Calculated properties

Formula & Symmetry & Case & experiment & Theory & Remark & Result \\
\hline
Al2GaAs3 (100) surface & I-4m2, #119 & 6.0-Å-thick slab & - & GGA-PBEsol & - & surface energy 0.82 J/m2 \\
2H-AlCuO2 & - & neutral antisite Al on the Cu sublattice (Al(Cu)), 32 atoms per supercell, pure elements as reference & - & PBEsol+D3(BJ) & doubtful: it includes the strain energy of another functional's geometry & defect formation energy -0.71 eV \\
cubic spinel In2ZnO4 & - & neutral antisite Zn on the In sublattice (Zn(In)), 28 atoms per supercell & - & GGA-PBE & - & mean outward shift of the defect site's first shell of neighbours -0.052 Å; largest shift of a host atom 0.081 Å \\
ZnMg2Ba3B3O9F3 & R3, #146 & - & - & SevenNet-l3i5 (machine-learned potential) & - & volume 14.1 Å³/atom \\
RuWO4 (100) surface & P-421m, #113 & 7.1-Å-thick slab & - & r²SCAN & - & theoretical band gap 0.28 eV \\
HfZrN2 & P4/mmm & (110) surface, 9.0 Å film & - & GGA-PBEsol & - & work function 2.21 eV \\
Sc3Y2N5 & C2/m, #12 & Hf on the Sc site (Hf(Sc)) (site 1 of 2), 1 of 9 replaced & - & GGA-PBE & - & theoretical gap between filled and empty levels 0.000 eV \\
VTiO4 (100) surface & Cmmm, #65 & 12.8-Å-thick slab & - & GGA-PBEsol & - & density of states within about 0.2 eV of the Fermi level 0.285 states/eV per atom; spin polarisation near the Fermi level 95.75 %; largest spin moment on one atom 0.916 μB \\
Co2NiRuSi8 & Pmm2 & - & - & MACE-MPA-0 (machine-learned potential) & doubtful: the cell and its end members may not have kept one structure & energy of mixing from CoNiSi4 and CoRuSi4 in the Pmmn structure -5.197 meV/atom \\
AlRu & R-3m & - & - & LAK & - & density of states within about 0.4 eV of the Fermi level 0.710 states/eV per atom \\
Ga6P2AsSb3 & Pm & neutral As-on-P antisite (site 1 of 2), 24-atom cell, from the pure elements & - & GGA-PBEsol & doubtful & defect formation energy 0.07 eV \\
beta-CsCl (001) surface & - & 7.1-Å-thick slab & - & HSE & - & electron affinity 0.99 eV \\
Zn2CdMgS4 (11-20) surface & P3m1, #156 & 6.0-Å-thick slab & - & GGA-PBE & - & theoretical smallest direct gap 2.488 eV \\
HgCdS2 & Cm, #8 & - & - & PET-OMat-S (machine-learned potential) & - & energy of formation -0.38 eV/atom \\
Sb4SeTe5 & C2/m, #12 & - & - & rev-vdW-DF2 & - & volume 31.8 Å³/atom \\
VTaN2 & P-6m2, #187 & - & - & GGA-PBEsol & - & elastic constant C44 254.8 GPa; Poisson's ratio (Hill average) 0.210; longitudinal speed of sound in a polycrystal 7.863 km/s; transverse speed of sound in a polycrystal 4.766 km/s; elastic Debye temperature 738.6 K \\
BiSbSeTe2 & R3m, #160 & freestanding sheet, 1 ML & - & PBEsol+D3 & doubtful & electron affinity 4.49 eV \\
Sc2Pt3Si2 & Pbam & - & volume = 15.87 Å³/atom (298 K, diffraction) & PET-MAD-S 1.6 (machine-learned potential) & - & volume 16.1 Å³/atom \\
In2NP & P3m1 & (11-20) surface, 9.7 Å film & - & GGA-PBEsol & doubtful: it includes the strain energy of another functional's geometry & surface energy 0.45 J/m2 \\
TaS2 & R-3m & sheet, 1 layer & TaS2 (P63/mmc): work function = 5.6 eV & GGA-PBE & - & work function 5.13 eV \\
Hg2K & - & (110)-oriented film, about 11 Å thick, with indium in place of the outermost mercury & - & vdW-DF-cx & - & work function 3.20 eV \\
Ca2Al3As3 & P4mm & neutral Ca vacancy (next to 8 Al and 4 As), 32-atom cell & - & GGA-PBEsol & - & density of states within about 0.4 eV of the Fermi level 0.301 states/eV per atom \\
dhcp Pd & - & neutral Pd vacancy (V(Pd)) (site 1 of 2), 36 atoms per supercell & - & GGA-PBEsol & doubtful & density of states within about 0.4 eV of the Fermi level 1.612 states/eV per atom \\
Mo3WS4Se4 & Cm, #8 & neutral Se vacancy (V(Se)) (site 4 of 4), 24 atoms per supercell & - & GFN1-xTB (tight binding) & doubtful: it relaxed to a cell whose proportions differ from the given one's by over 8% & theoretical widest gap near the Fermi level 0.422 eV; theoretical gap between filled and empty levels 0.422 eV \\